Compound  Symmetry  System  Method  Remark  Result  expt.
ScInN2  R-3m  neutral N vacancy (next to 3 In and 3 Sc), 32-atom cell  PBEsol  -  computed widest gap in the density of states around EF 0.741 eV; computed occupied-unoccupied gap 0.000 eV  -
zinc-blende CdTe  F-43m  -  r2SCAN  -  computed widest gap in the density of states around EF 1.157 eV; computed occupied-unoccupied gap 1.157 eV  band gap = 1.5 eV (zinc blende)
Ge3N4  I-43d  Se substituting for N, 1 in 16  PBE  -  computed widest gap in the density of states around EF 0.499 eV; computed occupied-unoccupied gap 0.000 eV  -
HfZrO4  Pc  Ti substituting for Zr, 1 in 4  mBJ  -  computed widest gap in the density of states around EF 3.930 eV; computed occupied-unoccupied gap 3.930 eV  -
Rb4Pd3Ni3S8  C2, monoclinic  Cr replacing Ni (Cr_Ni) (site 3 of 3), site fraction 1/6  r2SCAN+rVV10  -  computed widest gap in the density of states around EF 0.706 eV; computed occupied-unoccupied gap 0.706 eV  -
PbSi3C4  P3m1  -  PBE  -  computed widest gap in the density of states around EF 0.548 eV; computed occupied-unoccupied gap 0.548 eV  -
GeSi2N4  Pm, monoclinic  -  PBE  -  computed widest gap in the density of states around EF 3.494 eV; computed occupied-unoccupied gap 3.494 eV  -
GaAlS3  P-1, triclinic  neutral Ga vacancy (V_Ga), periodic cell with 30 atoms  r2SCAN  -  computed widest gap in the density of states around EF 0.999 eV; computed occupied-unoccupied gap 0.353 eV  -
Ge3Si5  Amm2, orthorhombic  +1% biaxial strain in the (100) plane ({110} of the parent cubic lattice)  AM05  -  computed widest gap in the density of states around EF 0.255 eV; computed occupied-unoccupied gap 0.255 eV  -
alpha-lithium nitridoborate  -  Si replacing B (Si_B), site fraction 1/4  vdW-DF  doubtful  computed widest gap in the density of states around EF 0.839 eV  -
KLiTe  P4/nmm, tetragonal  +1.5% biaxial strain in the (001) plane  HSE06  -  computed widest gap in the density of states around EF 3.337 eV; computed occupied-unoccupied gap 3.337 eV  -
MgZn3O4  P3m1, trigonal  -2% biaxial strain in the (0001) plane  PBEsol  -  computed widest gap in the density of states around EF 1.086 eV; computed occupied-unoccupied gap 1.086 eV  Mg0.25Zn0.75O (alloy, wurtzite, P63mc): band gap = 3.8 eV (film, 300 K, optical absorption)
SnGe3SSe3  R3m, rhombohedral  neutral Se vacancy (V_Se) (site 2 of 3), periodic cell with 32 atoms  PBE  -  computed widest gap in the density of states around EF 0.286 eV; computed occupied-unoccupied gap 0.000 eV  -
Zn5Se2Te3  Cm  neutral Te-on-Se antisite (site 1 of 2), 30-atom cell  PBE  -  computed widest gap in the density of states around EF 0.782 eV; computed occupied-unoccupied gap 0.782 eV  -
In2AlN3  Cmc21, orthorhombic  neutral antisite In on the Al sublattice (In_Al), periodic cell with 36 atoms  PBE0@PBE  -  computed widest gap in the density of states around EF 2.475 eV; computed occupied-unoccupied gap 2.475 eV  -
wurtzite AlP  P63mc  -  PBEsol  -  computed widest gap in the density of states around EF 1.823 eV; computed occupied-unoccupied gap 1.823 eV  AlP (F-43m): band gap = 2.45 eV (300 K)
Ga5AlP3As3  P1, triclinic  neutral antisite Al on the P sublattice (Al_P) (site 3 of 3), periodic cell with 36 atoms  PBE  -  computed widest gap in the density of states around EF 0.883 eV; computed occupied-unoccupied gap 0.000 eV  -
MgBe2As2  P-3m1, trigonal  neutral antisite Be on the Mg sublattice (Be_Mg), periodic cell with 45 atoms  r2SCAN+D3(BJ)-ATM  -  computed widest gap in the density of states around EF 0.842 eV; computed occupied-unoccupied gap 0.842 eV  -
Bi2Sb2S3Te3  Cm, monoclinic  -  r2SCAN+D3(BJ)  -  computed widest gap in the density of states around EF 0.437 eV; computed occupied-unoccupied gap 0.437 eV  -
Mg2CdZnS4  R3m, rhombohedral  P replacing S (P_S) (next to 1 Mg and 3 Zn), site fraction 1/16  WC  doubtful  computed widest gap in the density of states around EF 1.613 eV  -
low cristobalite (silicon dioxide)  -  -  PBE+D4  -  computed widest gap in the density of states around EF 6.920 eV; computed occupied-unoccupied gap 6.920 eV  SiO2 (quartz, P3121): band gap = 9.0 eV (approximate)
InGaSbAs  P3m1, trigonal  -  LAK  -  computed widest gap in the density of states around EF 0.229 eV; computed occupied-unoccupied gap 0.229 eV  -
Mg3Zn5S8  Pm, monoclinic  neutral S vacancy (V_S) (site 6 of 8), periodic cell with 32 atoms  HSE06  -  computed widest gap in the density of states around EF 2.406 eV; computed occupied-unoccupied gap 2.406 eV  -
CdHfO3 (cadmium hafnate)  R3c, rhombohedral  -  PBE0  -  computed widest gap in the density of states around EF 4.820 eV; computed occupied-unoccupied gap 4.820 eV  -